{"formula": "intermetallic MoPt5Cu4", "sg": "No. 123", "xc": "PET-OMAD-S (machine-learned potential)", "volume [Å³/atom]": 14}
{"formula": "CrMn2Ga", "sg": "P4/mmm", "xc": "DFT-r2SCAN", "remark": "doubtful", "volume [Å³/atom]": 15}
{"formula": "Mg4ZnCd3S8 (magnesium zinc cadmium sulfide)", "sg": "No. 1", "xc": "DFT-r2SCAN", "volume [Å³/atom]": 23}
{"formula": "intermetallic Ag2AuIn", "sg": "No. 156", "xc": "DFT-PBEsol", "volume [Å³/atom]": 18}
{"formula": "Ti2V2N", "sg": "P4/mmm", "xc": "PET-OMAD-S (machine-learned potential)", "volume [Å³/atom]": 13}
{"formula": "CoCu3Al", "sg": "I4mm", "xc": "DFT-r2SCAN", "volume [Å³/atom]": 12}
{"formula": "Rh2AgAu3Zn6", "sg": "I4mm", "xc": "DFT-PBEsol", "volume [Å³/atom]": 15}
{"formula": "Ir4P4ScTa2Y", "sg": "No. 6", "xc": "DFT-HSE06", "volume [Å³/atom]": 18}
{"formula": "ordered InP0.5As0.5", "sg": "No. 31", "xc": "DFT-PBEsol", "volume [Å³/atom]": 27}
{"formula": "intermetallic Zr6CoRu3Sn6", "sg": "No. 174", "xc": "PET-OMat-S (machine-learned potential)", "volume [Å³/atom]": 20}
{"formula": "Ga2GeO5", "sg": "No. 63", "xc": "DFT-PBEsol", "volume [Å³/atom]": 11}
{"formula": "SrIrSiGe2", "sg": "Fmm2", "xc": "DFT-r2SCAN", "volume [Å³/atom]": 20}
{"formula": "intermetallic La2Pd2Pt4Ga", "sg": "No. 5", "xc": "DFT-PBEsol", "volume [Å³/atom]": 19}
{"formula": "Ge4Se5O3", "sg": "P1", "xc": "DFT-HSE06", "volume [Å³/atom]": 24}
{"formula": "AsC4Nb8PZn2", "sg": "No. 44", "xc": "MACE-MPA-0 (machine-learned potential)", "volume [Å³/atom]": 15}
{"formula": "intermetallic Ca4ZnCu5Al2", "sg": "No. 38", "xc": "DFT-PBEsol", "volume [Å³/atom]": 18}
{"formula": "yttrium tribromide (YBr3)", "sg": "No. 148", "xc": "r2SCAN+D3(BJ)-ATM", "volume [Å³/atom]": 35}
{"formula": "Cs2KMoCl6", "sg": "Fm-3m", "xc": "DFT-PBEsol", "volume [Å³/atom]": 31}
{"formula": "Cs2InBr5 (cesium indium bromide)", "sg": "No. 107", "xc": "SG4", "volume [Å³/atom]": 42}
{"formula": "Sc3MgO (scandium magnesium oxide)", "sg": "No. 221", "xc": "SevenNet-l3i5 (machine-learned potential)", "volume [Å³/atom]": 18}
{"formula": "ZnCdW2Se8 (zinc cadmium tungsten selenide)", "sg": "No. 3", "xc": "PET-OMat-S (machine-learned potential)", "volume [Å³/atom]": 23}
{"formula": "Cs2O6PdTe", "sg": "No. 164", "xc": "DFT-r2SCAN", "volume [Å³/atom]": 19}
{"formula": "lithium metagallate (LiGaO2)", "sg": "No. 122", "measured": "LiGaO2 (Pna21): volume = 10.75 Å³/atom (diffraction)", "xc": "DFT-HSE06", "volume [Å³/atom]": 11}
{"formula": "intermetallic Mg4PdPtCu6", "sg": "No. 166", "xc": "DFT-r2SCAN", "volume [Å³/atom]": 15}